CH8CuN2O5P2 in C2/c by r2SCAN+rVV10 => atomic volume 9 Å^3/atom [expt.: volume 10.03 Å³/atom (293 K, diffraction)]
hexagonal ScSe in P63/mmc, No. 194 by r2SCAN => atomic volume 20 Å^3/atom [expt.: ScSe (Fm-3m): volume 20.09 Å³/atom (diffraction)]